{"compound": "rocksalt LaSb", "system": "-1% biaxial strain parallel to (001)", "method": "WC+SOC", "average electron speed at the Fermi level [10⁵ m/s]": 4.686}
{"compound": "RuCoPtSi6", "space_group": "I4mm", "method": "DFT (PBE)", "mass density [g/cm3]": 6.562, "average nearest-neighbor distance ⟨d_NN⟩ [Å]": 2.384, "lattice parameter along the a axis [Å]": 3.859, "unit-cell edge length c [Å]": 17.79, "average nearest-neighbor distance at the 8-coordinate Pt site [Å]": 2.516}
{"compound": "Ba2LaNbS6", "space_group": "C2/m", "system": "-0.8% biaxial strain parallel to (001)", "method": "DFT (PBE)", "conduction-band effective mass [m0]": 0.49}
{"compound": "GaAlNP", "space_group": "P3m1", "method": "DFT (PBEsol)", "E_form [eV atom⁻¹]": -0.5}
{"compound": "GeSb2SeTe3", "system": "2D sheet, +1.2% in-plane biaxial strain", "method": "DFT (PBEsol)", "average nearest-neighbor distance ⟨d_NN⟩ [Å]": 2.924, "separation of the outermost nuclei along the surface normal [Å]": 10.51, "shortest Se–X distance (X in the first shell) [Å]": 2.990, "d_max from Se to its first coordination shell [Å]": 2.996}
{"compound": "ordered Sn0.1Ge0.2Si0.7", "space_group": "R3m", "method": "DFT (PBE)", "E_form [eV atom⁻¹]": 0.1}
{"compound": "CrMnO3", "space_group": "R-3", "method": "RPBE", "remark": "doubtful: it includes the strain energy of another functional's geometry", "E_form [eV atom⁻¹]": -1.7}
{"compound": "GeTa3C3Sn", "space_group": "R3m", "method": "TPSS", "remark": "doubtful: it includes the strain energy of another functional's geometry", "E_form [eV atom⁻¹]": 0.4}
{"compound": "Fe2Co2PtNi", "space_group": "Amm2", "system": "-1.2% biaxial strain parallel to (010)", "method": "DFT (PBEsol)", "lattice parameter along the a axis [Å]": 3.470, "lattice parameter b [Å]": 3.697, "unit-cell edge length c [Å]": 10.71, "mass density [g/cm3]": 11.68, "average nearest-neighbor distance ⟨d_NN⟩ [Å]": 2.467, "shortest Fe–X distance (X in the first shell) [Å]": 2.439}
{"compound": "ordered In0.5Al0.5Sb", "space_group": "P3m1", "method": "DFT (PBEsol)", "remark": "without LO-TO splitting", "highest phonon wavenumber at q = 0 (without LO–TO splitting) [cm-1]": 305}
{"compound": "TaNbWC3", "space_group": "P-62m", "method": "DFT (PBE)", "DOS within ~0.4 eV of E_F [states/eV per atom]": 0.473, "energy difference ΔE with respect to the P-6 ordered configuration [meV atom⁻¹]": -0.579}
{"compound": "TiSnS3Se", "space_group": "P3m1", "method": "optB86b-vdW", "remark": "doubtful: it includes the strain energy of another functional's geometry", "E_form [eV atom⁻¹]": -0.9}
{"compound": "Cs2PbSe3", "space_group": "C2/m", "method": "DFT (PBEsol)", "calculated energy band gap [eV]": 0.9}
{"compound": "PbO", "system": "2D sheet, +1.5% in-plane uniaxial strain perpendicular to the shortest lattice vector", "method": "DFT (PBE)", "ionisation energy [eV]": 4.5}
{"compound": "GeCTe4", "space_group": "Cc", "method": "DFT (PBE)", "calculated smallest valence-to-conduction band gap at the same k-point [eV]": 0.506}
{"compound": "In", "space_group": "I41/amd", "method": "DFT (PBE)", "average nearest-neighbor distance ⟨d_NN⟩ [Å]": 3.115, "lattice parameter along the a axis [Å]": 6.027, "unit-cell edge length c [Å]": 3.162, "average nearest-neighbor distance at the 6-coordinate In site [Å]": 3.131}
{"compound": "Ta2Si3C3Sn2", "space_group": "R3m", "method": "rev-vdW-DF2", "mass density [g/cm3]": 7.657, "average nearest-neighbor distance ⟨d_NN⟩ [Å]": 2.092, "lattice parameter along the a axis [Å]": 3.151, "unit-cell edge length c [Å]": 54.44, "avg. 1NN shell distance (Ta site) [Å]": 2.656}
{"compound": "ordered Ge0.25Si0.75O2", "space_group": "C2", "system": "-2% biaxial strain parallel to (001)", "method": "PBE+D3(BJ)", "calculated energy band gap [eV]": 4.7}
{"compound": "MgZn2O3", "space_group": "P63mc", "method": "HSE06@PBE", "calculated smallest valence-to-conduction band gap at the same k-point [eV]": 3.060, "experiment": "MgZn2O3 (alloy, P63mc): band gap = 3.99 eV (film, optical transmission)"}
{"compound": "Li2TaNbS6", "space_group": "R3", "method": "SevenNet-0 (machine-learned potential)", "remark": "without LO-TO splitting", "highest phonon wavenumber at q = 0 (without LO–TO splitting) [cm-1]": 378}
{"compound": "CrNbS4", "space_group": "P-6m2", "method": "DFT-LDA", "remark": "doubtful; without LO-TO splitting", "highest phonon wavenumber at q = 0 (without LO–TO splitting) [cm-1]": 463}
{"compound": "CuAu-I ordered In0.5Ga0.5As", "space_group": "P-4m2", "method": "DFT-LDA", "remark": "doubtful: it includes the strain energy of another functional's geometry", "relative energy E_rel (reference: P3m1 structure) [meV atom⁻¹]": -19.58}
{"compound": "Co3Ni3Sb2", "space_group": "P4mm", "system": "+1% uniaxial strain along [100]", "method": "DFT (PBEsol)", "V/N [Å^3/atom]": 12}
{"compound": "tetra-auricupride (AuCu)", "system": "-1% biaxial strain parallel to (001)", "method": "DFT (PBE)", "remark": "doubtful: the k-mesh, or the interpolation on it, may be too coarse", "total energy per atom referenced to zero strain [meV atom⁻¹]": 0.919, "⟨σ_∥⟩ (tension positive) [GPa]": -0.839}
{"compound": "Hf2CSi", "space_group": "R-3m", "system": "+2% biaxial (0001) strain at constant perpendicular cell length", "method": "SevenNet-0 (machine-learned potential)", "total energy per atom referenced to zero strain [meV atom⁻¹]": 13.25, "⟨σ_∥⟩ (tension positive) [GPa]": 6.466}
{"compound": "β-Sn3N4", "space_group": "P63/m", "method": "DFT (PBEsol)", "mass density [g/cm3]": 5.904, "average nearest-neighbor distance ⟨d_NN⟩ [Å]": 2.029, "lattice parameter along the a axis [Å]": 8.829, "unit-cell edge length c [Å]": 3.434, "min. NN distance for Sn [Å]": 2.024, "experiment": "Sn3N4 (γ, spinel, Fd-3m): density = 7.42 g/cm³"}
{"compound": "AlB2-type TiB2", "system": "at 8 GPa", "method": "DFT (PBEsol)", "calculated energy band gap [eV]": 0.0, "experiment": "TiB2 (P6/mmm) at ambient pressure: band gap = 0 eV (a metal, no gap)"}
{"compound": "LaMnMg2", "space_group": "P4/mmm", "method": "LAK", "DOS within ~0.2 eV of E_F [states/eV per atom]": 0.851, "average electron speed at the Fermi level [10⁵ m/s]": 4.035, "spin polarization around the Fermi energy [%]": -5.25, "largest on-site spin moment [μ_B]": 4.055}
{"compound": "ScHfCu2", "space_group": "P4/mmm", "system": "+1% strain along [100], no Poisson relaxation", "method": "DFT (PBEsol)", "DOS within ~0.2 eV of E_F [states/eV per atom]": 1.128, "total energy per atom referenced to zero strain [meV atom⁻¹]": 0.590, "applied uniaxial stress (σ > 0 for tension) [GPa]": 1.331}
{"compound": "Na4SSe", "space_group": "P4/mmm", "system": "-1% biaxial strain in the (001) plane", "method": "DFT (PBEsol)", "out-of-plane strain normal to (001) [%]": 0.637}
{"compound": "Zn2HfSnN4", "space_group": "Pc", "system": "-0.75% uniaxial strain along [010]", "method": "DFT (PBE)", "d_max from N to its first coordination shell [Å]": 2.104, "average strain perpendicular to the loading direction [%]": 0.229}
{"compound": "CuAlCl4", "space_group": "P2/m", "system": "uniaxial [100] strain of -1.2%", "method": "r2SCAN meta-GGA", "calculated energy band gap [eV]": 2.2, "experiment": "unstrained CuAlCl4 (P-42c): optical gap = 4.39 eV (powder, diffuse reflectance)"}